First-principles data

Task: estimate the DFT (LDA) result for gold (Au).
Answer: elastic modulus C44 37.64 GPa, ν (Hill average) 0.438, longitudinal sound velocity vl (polycrystalline) 3.413 km s⁻¹, polycrystalline transverse sound velocity 1.133 km s⁻¹ and Debye characteristic temperature from elastic data 150.3 K
When it is measured, the C44 is 42 GPa (fcc), the Poisson's ratio is 0.42 (fcc), the longitudinal speed of sound is 3.24 km/s (polycrystal, 295 K), the transverse speed of sound is 1.2 km/s (polycrystal, 295 K) and the Debye temperature is 165 K (fcc).

Q: What does PET-OMat-S (machine-learned potential) give for trigonal RuCu₂Al₆ (P3̄m1, trigonal)?
A: The elastic modulus C44 is 35.62 GPa, the ν (Hill average) is 0.340, the longitudinal sound velocity vl (polycrystalline) is 5.810 km s⁻¹, the polycrystalline transverse sound velocity is 2.858 km s⁻¹ and the Debye characteristic temperature from elastic data is 376.0 K.

Task: estimate the rigid-ion Morse (force field) result for Ba3Zr2TiO9 (P4/mmm).
Answer: elastic modulus C44 94.16 GPa, ν (Hill average) 0.255, longitudinal sound velocity vl (polycrystalline) 7.115 km s⁻¹, polycrystalline transverse sound velocity 4.082 km s⁻¹ and Debye characteristic temperature from elastic data 558.0 K

Q: What does PET-OMat-S (machine-learned potential) give for tetragonal HoRu₂Sn₂ (I4/mmm, tetragonal)?
A: The elastic modulus C44 is 15.90 GPa.

Task: estimate the PET-OMAD-S (machine-learned potential) result for hexagonal hafnium diboride (HfB₂) (P6/mmm, hexagonal) (on the lattice of AlB2).
Answer: elastic modulus C44 369.8 GPa, ν (Hill average) 0.200, longitudinal sound velocity vl (polycrystalline) 7.945 km s⁻¹, polycrystalline transverse sound velocity 4.864 km s⁻¹ and Debye characteristic temperature from elastic data 784.8 K
When unstrained HfB2 (P6/mmm) is measured, the Poisson's ratio is 0.12 (298 K) and the Debye temperature is 499 K (calorimetric, low-temperature heat capacity).

Task: estimate the optB88-vdW result for K (Im-3m).
Answer: elastic modulus C44 3.62 GPa, ν (Hill average) 0.332, longitudinal sound velocity vl (polycrystalline) 3.126 km s⁻¹, polycrystalline transverse sound velocity 1.567 km s⁻¹ and Debye characteristic temperature from elastic data 132.3 K
In the lab, it shows a C44 of 1.88 GPa (single crystal, 298 K, adiabatic), a Poisson's ratio of 0.35 (bcc), a longitudinal speed of sound of 2600 m/s (bcc, 293 K), a transverse speed of sound of 1230 m/s (at 12 MHz) and a Debye temperature of 99 K (calorimetric, heat capacity fit).

Q: What does MACE-MPA-0 (machine-learned potential) give for rhombohedral Sn₂SSe (R3̄m, rhombohedral) (on the lattice of Pb2SSe)?
A: The elastic modulus C44 is 25.84 GPa, the ν (Hill average) is 0.262, the longitudinal sound velocity vl (polycrystalline) is 3.488 km s⁻¹, the polycrystalline transverse sound velocity is 1.982 km s⁻¹ and the Debye characteristic temperature from elastic data is 214.2 K.

Task: estimate the DFT-PBEsol result for rock-salt ZrN (Fm-3m).
Answer: elastic modulus C44 120.4 GPa, ν (Hill average) 0.255, longitudinal sound velocity vl (polycrystalline) 8.061 km s⁻¹, polycrystalline transverse sound velocity 4.620 km s⁻¹ and Debye characteristic temperature from elastic data 671.0 K
Experimentally, it has a C44 of 138 GPa (295 K, neutron scattering), a Poisson's ratio of 0.25 and a Debye temperature of 515 K (B1, calorimetric, computed per mole of metal atoms only, low-temperature specific heat).

Task: estimate the PET-MAD-S 1.6+D3(BJ) (machine-learned potential) result for ilmenite magnesium metastannate.
Answer: elastic modulus C44 82.19 GPa, ν (Hill average) 0.269, longitudinal sound velocity vl (polycrystalline) 7.042 km s⁻¹, polycrystalline transverse sound velocity 3.959 km s⁻¹ and Debye characteristic temperature from elastic data 586.5 K

Q: What does MACE-MPA-0 (machine-learned potential) give for tetragonal PdCdInZn (P4mm, tetragonal)?
A: The elastic modulus C44 is 32.75 GPa and the ν (Hill average) is 0.394.

Q: What does MACE-MPA-0 (machine-learned potential) give for tetragonal BaSr₂Hf₃O₉ (P4/mmm, tetragonal)?
A: The elastic modulus C44 is 85.12 GPa, the ν (Hill average) is 0.249, the longitudinal sound velocity vl (polycrystalline) is 6.199 km s⁻¹, the polycrystalline transverse sound velocity is 3.586 km s⁻¹ and the Debye characteristic temperature from elastic data is 486.9 K.

Q: What does PET-MAD-S 1.6 (machine-learned potential) give for Ga4PAs2Sb (P3m1)?
A: The elastic modulus C44 is 33.55 GPa, the ν (Hill average) is 0.239, the estimated Vickers hardness (empirical correlation) is 5.968 GPa, the longitudinal sound velocity vl (polycrystalline) is 4.750 km s⁻¹, the polycrystalline transverse sound velocity is 2.780 km s⁻¹ and the Debye characteristic temperature from elastic data is 319.9 K.